First-principles data

We ran DFT (LDA) on trigonal N₃NbTa₂ (P3m1, No. 156) and found that its electronic density of states near the Fermi level (within about 0.4 eV) is 0.300 states/eV per atom.
When TiMo2SiC4 (P3m1) (P3m1 order with 30% unlike pairs) is calculated with optB86b-vdW, the electronic density of states near the Fermi level (within about 0.4 eV) is 0.500 states/eV per atom.
When orthorhombic Se₈TiVW₂ (Cmm2, No. 35) is calculated with DFT-r2SCAN, the electronic density of states near the Fermi level (within about 0.4 eV) is 0.585 states/eV per atom.
When tetragonal MnZn₃ (P4/mmm, No. 123) ((100) biaxial strain, ε = +0.75%) is calculated with DFT-PBE, the electronic density of states near the Fermi level (within about 0.4 eV) is 0.437 states/eV per atom, the largest local spin magnetic moment μ_spin is 2.813 Bohr magnetons, the strain energy is 0.607 meV atom⁻¹ and the average in-plane normal stress (+ tensile, − compressive) is 1.355 GPa. As measured, unstrained MnZn3 (α) has an ordered moment of 2.5 μB (for Mn, neutron diffraction).
When tetragonal CaMnO₂S (P4/mmm, No. 123) (at 6 GPa) is calculated with WC, the electronic density of states near the Fermi level (within about 0.4 eV) is 0.266 states/eV per atom and the largest local spin magnetic moment μ_spin is 1.996 Bohr magnetons.
When rhombohedral CoPtSi₄ (R3̄m, No. 166) (fixed CoNiSi₄ cell) is calculated with DFT-r2SCAN, the electronic density of states near the Fermi level (within about 0.4 eV) is 0.162 states/eV per atom.
When trigonal In₅SbSe₂Te₇ (P3m1, No. 156) (fixed Bi₅SbSe₂Te₇ cell) is calculated with rVV10, the electronic density of states near the Fermi level (within about 0.4 eV) is 0.453 states/eV per atom.
When δ-MoN (P63mc) is calculated with PBE+D3(BJ), the electronic density of states near the Fermi level (within about 0.4 eV) is 0.404 states/eV per atom.
We ran rSCAN on monoclinic N₃NbTaTi (C2/c, No. 15) and found that its electronic density of states near the Fermi level (within about 0.4 eV) is 0.350 states/eV per atom.
We ran DFT-PBE on Ti2MoAlC2 (P63mc) (-1% biaxial strain in the (11-20) plane) and found that its electronic density of states near the Fermi level (within about 0.4 eV) is 0.350 states/eV per atom, its strain energy is 3.206 meV atom⁻¹ and its average in-plane normal stress (+ tensile, − compressive) is -4.122 GPa.
We ran DFT-PBEsol on orthorhombic Ge₃PbSi₂ (C222, No. 21) ((010) biaxial strain, ε = +3%) and found that its electronic density of states near the Fermi level (within about 0.4 eV) is 0.118 states/eV per atom.
We ran rev-vdW-DF2 on trigonal Mo₃ReS₅Se₃ (P3m1, No. 156) and found that its electronic density of states near the Fermi level (within about 0.4 eV) is 0.252 states/eV per atom.
When Ir3Ge7-type trimolybdenum heptaantimonide (at 1 GPa) is calculated with WC (remark: doubtful), the electronic density of states near the Fermi level (within about 0.4 eV) is 0.716 states/eV per atom.
We ran DFT-PBE on cubic B₆Co₂₁Ni₂ (Fm3̄m, No. 225) and found that its electronic density of states near the Fermi level (within about 0.4 eV) is 1.177 states/eV per atom, its spin polarization around the Fermi energy is -59.65 % and its largest local spin magnetic moment μ_spin is 1.618 Bohr magnetons.
We ran rSCAN on trigonal C₃Ge₃PbSi₅ (P3m1, No. 156) (fixed NbSi₅C₃Ge₃ cell) and found that its electronic density of states near the Fermi level (within about 0.4 eV) is 0.265 states/eV per atom.
When trigonal C₄Ge₄Hf₃Si₅ (P3m1, No. 156) (at 5 GPa) is calculated with optB88-vdW, the electronic density of states near the Fermi level (within about 0.4 eV) is 0.215 states/eV per atom.
We ran DFT (LDA) on cubic GaO₄V₂ (Fd3̄m, No. 227) and found that its electronic density of states near the Fermi level (within about 0.4 eV) is 0.662 states/eV per atom.
When tetragonal FeMnP (P4/nmm, No. 129) is calculated with DFT (LDA), the electronic density of states near the Fermi level (within about 0.4 eV) is 0.899 states/eV per atom and the largest local spin magnetic moment μ_spin is 2.186 Bohr magnetons. Experimentally, FeMnP (Pnma) has an ordered moment of 2.6 μB (for Mn).
We ran DFT-PBE on FeRu (Pm-3m) (-1% biaxial strain in the (001) plane) and found that its electronic density of states near the Fermi level (within about 0.4 eV) is 0.946 states/eV per atom and its largest local spin magnetic moment μ_spin is 2.500 Bohr magnetons.
We ran r²SCAN+D3(BJ) on trigonal Se₄TaW (P3̄m1, No. 164) and found that its electronic density of states near the Fermi level (within about 0.4 eV) is 0.328 states/eV per atom.
We ran DFT-PBEsol on orthorhombic HfNbSi₈Ti₂ (Amm2, No. 38) ((001) biaxial strain, ε = +3%) and found that its electronic density of states near the Fermi level (within about 0.4 eV) is 0.359 states/eV per atom, its strain energy is 25.32 meV atom⁻¹ and its average in-plane normal stress (+ tensile, − compressive) is 8.767 GPa.
When orthorhombic FeMnNi₉Pd (Amm2, No. 38) is calculated with DFT (LDA), the electronic density of states near the Fermi level (within about 0.4 eV) is 1.211 states/eV per atom, the spin polarization around the Fermi energy is -28.71 % and the largest local spin magnetic moment μ_spin is 2.878 Bohr magnetons.
We ran r²SCAN+rVV10 on W2Ni3Si (P63/mmc) (-1.5% uniaxial strain along [0001]) and found that its electronic density of states near the Fermi level (within about 0.4 eV) is 0.861 states/eV per atom, its strain energy is 4.002 meV atom⁻¹ and its uniaxial stress (tension positive) is -7.277 GPa.
We ran DFT (LDA) on rhombohedral ordered VS₁.₇₅Se₀.₂₅ (R3m, No. 160) and found that its electronic density of states near the Fermi level (within about 0.4 eV) is 0.760 states/eV per atom, its spin polarization around the Fermi energy is 9.18 % and its largest local spin magnetic moment μ_spin is 0.646 Bohr magnetons.